Simulation summary

[PET-MAD-S 1.6 (machine-learned potential)] TiIrSi in P-6m2: elastic tensor component C44 = 64.38 GPa, Voigt-Reuss-Hill Poisson ratio ν_VRH = 0.312, polycrystalline longitudinal sound velocity = 5.215 km/s, aggregate shear-wave velocity V_S = 2.726 km/s, Debye temperature from elastic constants = 373.1 K
[HISS] trigonal Ag2HPO4 in P3112, Ni_Ag defect (5-fold site), site fraction 1/6 (remark: doubtful): calculated max. energy gap near E_F = 1.463 eV, cell spin magnetic moment = 1 μB
[GGA-PBEsol] hexagonal Ga3Cu3Pd in P63/m, (0001)-oriented surface, 10.4-Å-thick slab: calculated band gap = 0.00 eV
[vdW-DF3-opt2] triclinic W2Ir2PO9 in P1, pair in the close arrangement: DOS near E_F (about ±0.4 eV) = 0.279 states/eV per atom
[GGA-PBEsol] trigonal Pb2Ti6O in P-3m1, In_Pb defect, site fraction 1/6: lattice parameter along the a axis = 5.926 angstrom, c-axis length = 4.755 angstrom, average distance from the impurity site to the 12 nearest atoms = 2.943 angstrom, relative change in mean atomic volume = -0.408 %
[HSE] tetragonal Al4NiLa2Ge2 in I4/mmm, (101)-oriented surface, 16.6-Å-thick slab: DOS near E_F (about ±0.2 eV) = 0.305 states/eV per atom
[GGA-PBEsol] Y3PdZn3Si2 in P31m, neutral Y vacancy, 27-atom cell, from the pure elements: formation energy = 3.85 eV
[SevenNet-0 (machine-learned potential)] SnSi2Ge3 in Cmc21: ΔE_f = 0.04 eV atom⁻¹
[SCAN0] monoclinic Ga2S3 in Cc: calculated max. energy gap near E_F = 3.898 eV, calculated energy of the lowest unoccupied state relative to the highest occupied state = 3.898 eV; vs observed: band gap = 3.05 eV (monoclinic, single crystal, 300 K, thermoreflectance)
[r²SCAN] YCu3P2 in P-3m1, (11-20) surface, 5.9 Å film: surface formation energy = 1.21 J m⁻²
[PBEsol+DMFT] hexagonal Mn2Hf in P63/mmc: maximum long-time d-shell magnetic moment in the paramagnetic phase = 0.724 μB, instantaneous d-shell moment (maximum over sites) = 2.160 μB, effective mass enhancement = 1.659
[r²SCAN] monoclinic RhV in P2/m, (001)-oriented surface, 13.0-Å-thick slab: surface formation energy = 2.60 J m⁻²
[r²SCAN] BaSr3Rh4Co4Sn8 in I4mm: V/N = 21.4 A^3/atom
[r2SCAN+rVV10] triclinic Ta4Hf3C7 in P-1, W_Hf defect (site 2 of 2), site fraction 1/6: DOS near E_F (about ±0.4 eV) = 0.274 states/eV per atom
[r²SCAN] trigonal Ti5ZrC6 in P-3m1, N_C defect (site 1 of 3), site fraction 1/24: DOS near E_F (about ±0.4 eV) = 0.145 states/eV per atom
[r²SCAN] Zn6SSe2Te3 in P3m1, neutral Zn interstitial, 36-atom cell, from the pure elements: formation energy = 1.91 eV